Calculated properties

With r²SCAN, we obtain for CoIr2Ge4 (space group C2/m) a formation energy per atom of -0.2 eV atom⁻¹. Calculations on SmIrAl6 (space group P4/mmm) with SevenNet-0 (machine-learned potential) (remark: not the ground state) yield a single-crystal elastic constant C44 of 23.33 GPa, a Poisson's ratio νH in the Hill approximation of 0.382, a polycrystalline longitudinal elastic wave velocity vl of 4.798 km s⁻¹, a shear sound speed (polycrystalline) of 2.094 km s⁻¹ and an elastic-constant Debye temperature TD of 263.2 K. Calculations on Mn3FeB3C (space group Pm) with r²SCAN yield a total magnetic moment per atom of 1.0 μB/atom. Calculations on Ca3Ga2O6 (space group R-3c) with HSE yield a density ρ of 3.851 g/cm³, an average nearest-neighbor distance ⟨dNN⟩ of 1.915 Å, a lattice constant a of 9.535 Å, a c of 11.69 Å and an average distance from the Ca site to its 10 nearest neighbors of 2.697 Å. Calculations on ordered Si0.5Ge0.5 (space group I-4m2) with revTPSS (remark: doubtful: it includes the strain energy of another functional's geometry) yield a formation energy per atom of 0.2 eV atom⁻¹. With PBEsol+DMFT, we obtain for Ir2Co2PdAl5 (space group C2/m) a maximum PM-phase persistent d-shell moment of 0.416 μB, a largest instantaneous d-shell magnetic moment of 1.379 μB and a quasiparticle mass enhancement factor m*/mb of 1.542. With r²SCAN, we obtain for Ca2TiS2Se2 (space group I4/mmm) a density ρ of 3.559 g/cm³, an average nearest-neighbor distance ⟨dNN⟩ of 2.566 Å, a lattice constant a of 4.645 Å, a c of 15.14 Å and an average distance from the Ti site to its 6 nearest neighbors of 2.413 Å. Calculations on V3Si4Ge2 (space group C2) with HSE yield a theoretical Eg of 0.0 eV. Calculations on Mg2CuInS4 (space group I-42m) with PBE0 yield a theoretical direct band gap of 3.163 eV. With EAM (force field), we obtain for TiTaCo4Ni2 (space group Pmm2) a bulk elastic modulus of 180 GPa. With HSE, we obtain for Ta2Ni (space group I4/mmm) (keeping the Ta2Pt lattice) a DOS within ~0.2 eV of EF of 0.769 states/eV per atom and an average band velocity magnitude at EF of 5.330 10⁵ m/s. Calculations on SrMgAg2Au3 (space group C2) with GGA-PBEsol yield a DOS within ~0.2 eV of EF of 0.342 states/eV per atom, a polycrystalline shear modulus in the Voigt-Reuss-Hill approximation of 28.52 GPa, an E_Hill of 77.27 GPa, a Poisson's ratio νH in the Hill approximation of 0.354, a polycrystalline longitudinal elastic wave velocity vl of 3.384 km s⁻¹ and a shear sound speed (polycrystalline) of 1.607 km s⁻¹. Calculations on C7H6Cl4N2O2 (space group Cc) (at 2 GPa) with r²SCAN+D3(BJ) yield a me* of 3.10 mₑ. Calculations on LaMnSi2 (space group Cmcm) with GGA-PBEsol yield a DOS within ~0.2 eV of EF of 0.441 states/eV per atom, a spin polarisation in the vicinity of the Fermi level of -21.65 %, a polycrystalline shear modulus in the Voigt-Reuss-Hill approximation of 75.16 GPa, an E_Hill of 185.4 GPa, a largest local magnetic moment (spin contribution) of 1.829 μB and a Poisson's ratio νH in the Hill approximation of 0.234. When LaMnSi2 (Cmcm) is measured, the ordered moment is 2.07 μB (TbFeSi2 type, for Mn, neutron diffraction). Calculations on LaRuAuGa2 (space group P4/nmm) with r²SCAN yield a formation energy per atom of -0.6 eV atom⁻¹. With LDA (VWN), we obtain for MgCo4Zn3 (space group P4/mmm) a DOS within ~0.2 eV of EF of 1.473 states/eV per atom, a spin polarisation in the vicinity of the Fermi level of -75.39 % and a largest local magnetic moment (spin contribution) of 1.273 μB. Calculations on MgZn4SSe4 (space group I-4m2) with GAM yield a volume per atom of 24 Å^3/atom. With r²SCAN, we obtain for NbNiSi (space group Imma) a density ρ of 7.664 g/cm³, an average nearest-neighbor distance ⟨dNN⟩ of 2.511 Å, a lattice constant a of 4.773 Å, a b-axis length of 4.891 Å, a c of 6.672 Å and a minimum nearest-neighbour distance for Ni of 2.386 Å. With N12, we obtain for BaMgAgGa (space group R3m) (+2.4% [0001] uniaxial strain) a DOS within ~0.2 eV of EF of 0.721 states/eV per atom, an average band velocity magnitude at EF of 3.605 10⁵ m/s and a uniaxial stress (tension positive) of 0.951 GPa. Calculations on In2Ga2P3Sb (space group Cm) (+3% biaxial strain in the (010) plane, other dimensions held) with GGA-PBEsol yield an elastic strain energy of 19.52 meV atom⁻¹ and an average in-plane stress (tensile positive) of 4.032 GPa. With HSE06+D3(BJ), we obtain for C2H3AuClN (space group P21/m) a theoretical Eg of 4.4 eV. Calculations on WC (space group I41/amd) with r²SCAN yield a volume per atom of 12 Å^3/atom. In the lab, WC (P-6m2) shows a volume of 10.38 Å³/atom (300 K, diffraction). With HSE, we obtain for La3AuN3 (space group P4/mmm) a lowest zone-centre optic mode frequency (negative when imaginary) of 83.96 cm^-1. With mBEEF, we obtain for B2 plutonium monosulphide a formation energy per atom of -1.8 eV atom⁻¹. Experimentally, PuS (Fm-3m) has a formation enthalpy of -105 kcal/mol (298 K). With PET-OMat-S (machine-learned potential), we obtain for WMo2Te6 (space group C2/m) (remark: doubtful: it includes the strain energy of another functional's geometry) a formation energy per atom of -0.1 eV atom⁻¹. With SOGGA11, we obtain for PbHg2S2Se (space group Cmc21) a me* of 1.87 mₑ. With r²SCAN-L, we obtain for Pt5GaAs (space group P4/mmm) (remark: doubtful: it includes the strain energy of another functional's geometry) a formation energy per atom of -0.3 eV atom⁻¹. Calculations on VNiSi (space group P-62m) with r²SCAN (remark: not the ground state) yield a bulk elastic modulus of 194 GPa. With PET-OMat-S (machine-learned potential), we obtain for SeS2 (space group Pa-3) (remark: doubtful: it includes the strain energy of another functional's geometry) a formation energy per atom of 0.5 eV atom⁻¹. With DD-RSH-CAM, we obtain for Cs4NaLiB2P4 (space group Cm) a photon energy at which the absorption coefficient reaches 10 μm⁻¹ of 3.276 eV, a reflectance at 589 nm of 15.81 %, a refractive index at 589 nm of 2.320, an extinction coefficient k at 589 nm of 0.000, a refractive index at 193 nm of 1.570 and an extinction coefficient k at 193 nm of 1.140. Calculations on NaUO4 (space group R-3m) ((0001) biaxial strain, ε∥ = +3.6%, ε⊥ = 0) with GGA-PBEsol yield a lowest zone-centre optic mode frequency (negative when imaginary) of 90.84 cm^-1. Calculations on GdYO4 (space group Cm) (keeping the LuYO4 lattice) with GGA-PBEsol yield an average nearest-neighbor distance ⟨dNN⟩ of 1.970 Å and an average distance from the Gd site to its 7 nearest neighbors of 2.306 Å.